Computed values

Calculations on a (11-20)-oriented surface of Li2TaNbO6 (space group R-3, rhombohedral) (t_film = 7.7 Å) with PBE yield an E_vac − E_VBM of 7.0 eV.

Calculations on a (11-20)-oriented surface of Ga2CO (space group P3m1, trigonal) (t_film = 6.6 Å) with PBEsol yield an E_surf of 1.2 J m-2.

Calculations on a (001)-oriented surface of rutile nickel(II) fluoride (space group P42/mnm, tetragonal) (t_film = 7.7 Å) with MACE-MPA-0 (machine-learned potential) yield an E_surf of 1.4 J m-2.

Calculations on a 2D sheet of 2H-WSSe (2 monolayers) with PBE (remark: doubtful) yield an E_vac − E_VBM of 4.3 eV.

With PBEsol, we obtain for a (100)-oriented surface of Au3Bi (space group Pmmn, orthorhombic) (t_film = 7.0 Å) a density of states N(E) averaged over approximately E_F ± 0.2 eV of 0.444 states/eV per atom.

With r2SCAN, we obtain for In4ScAlAs5N (space group P3m1, trigonal) a ΔE_f of -0.4 eV/atom.

Calculations on a V_As (q = 0) center (site 4 of 7) in SbAs7 (space group Pm, monoclinic) (64-atom host supercell) with PBE+D3(BJ) yield an average outward relaxation of the first-neighbor shell around the defect of -0.102 Å and a maximum displacement of a host atom from its unrelaxed position of 0.387 Å.

With HSE06, we obtain for a Cu_i (q = 0) center in Ge2Si5 (space group Imm2, orthorhombic) (28-atom host supercell) a computed energy gap between occupied and unoccupied states of 0.000 eV.

As measured, InN (P63mc) has an electron affinity of 5.8 eV (approximate). With revPBE+D3(BJ), we obtain for the (110) surface of InN (space group F-43m) (7.1 Å film) a CBM depth below vacuum of 4.5 eV.

With PBE+D3, we obtain for a V_Bi (q = 0) center in Ga2AsBi (space group C222, orthorhombic) (-1.5% biaxial strain in the (110) plane of the ordered structure, 32-atom supercell, referenced to the pure elements) (remark: doubtful: it includes the strain energy of another functional's geometry) an E_f of 1.3 eV.

Calculations on SnPbSi4Ge6 (space group Cm) with GFN1-xTB (tight binding) yield a cell volume per atom of 25 Å^3/atom.

Calculations on HgSbAsO6 (space group P312) with WC yield an electron band mass of 0.17 m0.

With PBE, we obtain for a neutral Mg vacancy (next to 4 Te) in Mg2Hg3STe4 (space group Cm) (30-atom cell, from the pure elements) an E_f of 3.1 eV.

Calculations on a (110)-oriented surface of FeCo2Zn (space group P4/mmm, tetragonal) (t_film = 4.0 Å) with PBE yield a magnetic moment per atom of 1.4 Bohr magnetons per atom.

Calculations on strontium disilicide (space group I41/amd, tetragonal) with PBEsol yield a density of states N(E) averaged over approximately E_F ± 0.4 eV of 0.282 states/eV per atom.

With PBE+D3(BJ), we obtain for a V_Se (q = 0) center (site 6 of 6) in InSb3Se6 (space group Cm, monoclinic) (30-atom supercell, referenced to the pure elements) an E_f of 1.8 eV.

Experimentally, WS2 (R3m) has an electron affinity of 3.62 eV (film, 1 layer, inverse photoemission with UPS). With PBEsol, we obtain for a 2D sheet of tungsten disulphide (space group P63/mmc, hexagonal) (1L) a CBM depth below vacuum of 3.8 eV.

Calculations on a V_In (q = 0) center in InGa2N3 (space group I-4m2, tetragonal) (30-atom supercell, referenced to the pure elements) with LAK (remark: doubtful: it includes the strain energy of another functional's geometry) yield an E_f of 5.4 eV.

With LDA, we obtain for a (11-20)-oriented surface of MgHgSe2 (space group P3m1, trigonal) (t_film = 4.3 Å) an E_vac − E_VBM of 6.1 eV.

Calculations on a S_Se (q = 0) center (site 1 of 2) in Ge4SSe2Te (space group Pm, monoclinic) (32-atom host supercell) with HSE06@PBE yield a computed largest gap near E_F of 1.060 eV and a computed energy gap between occupied and unoccupied states of 1.060 eV.

Experimentally, GeSe (orthorhombic (GeS-type, Pnma)) has an ionisation energy of 5.47 eV (photoemission). With HSE06@PBE, we obtain for a sheet of α-GeSe (space group Pnma) (2 layers) an E_vac − E_VBM of 4.8 eV.

Calculations on a V_N (q = 0) center (site 1 of 2) in TiMoN (space group P31m, trigonal) (27-atom supercell, referenced to the pure elements) with LDA (remark: doubtful: it includes the strain energy of another functional's geometry) yield an E_f of 4.4 eV.

With PBE, we obtain for a (100)-oriented surface of PtNiGe (space group I-4m2, tetragonal) (t_film = 5.8 Å) an E_surf of 1.2 J m-2.

With LDA, we obtain for a 2D sheet of rhombohedral chromium trichloride (1L) a CBM depth below vacuum of 5.1 eV.

Calculations on an As_i (q = 0) center in InAlPAs (space group R3m, rhombohedral) (32-atom supercell, referenced to the pure elements) with PBE yield an E_f of 2.8 eV.

With r2SCAN+D3(BJ), we obtain for a 2D sheet of 2H-niobium diselenide (2 monolayers) a mean NN distance of 2.597 Å, a z_max − z_min of the atomic positions of 9.651 Å and an average spacing between neighboring layers of 6.320 Å.

With PET-OMat-S (machine-learned potential), we obtain for a (100)-oriented surface of Mn2HgS3 (space group Imm2, orthorhombic) (t_film = 6.1 Å) an E_surf of 0.4 J m-2.

When SiO2 (amorphous) is measured, the ionisation energy is 9.4 eV. With HSE06@PBE, we obtain for the (10-10) surface of alpha-quartz SiO2 (space group P3121) (15.9 Å film) an E_vac − E_VBM of 8.8 eV.

With PBEsol, we obtain for a (11-20)-oriented surface of cesium hexafluorobismuthate (space group R-3, rhombohedral) (t_film = 12.0 Å) an E_vac − E_VBM of 9.6 eV.

With HSE06@PBE, we obtain for a (001)-oriented surface of SnGeO4 (space group P21/c, monoclinic) (t_film = 9.8 Å) an E_vac − E_VBM of 8.8 eV.

With r2SCAN, we obtain for Mn3In (space group P-6m2) a density of states N(E) averaged over approximately E_F ± 0.4 eV of 0.768 states/eV per atom, a spin polarisation near the Fermi level of 3.27 % and a largest atomic spin magnetic moment of 3.412 Bohr magnetons.

With HSEsol, we obtain for In3Al2As3Sb2 (space group Cm, monoclinic) a computed energy gap between occupied and unoccupied states of 0.175 eV.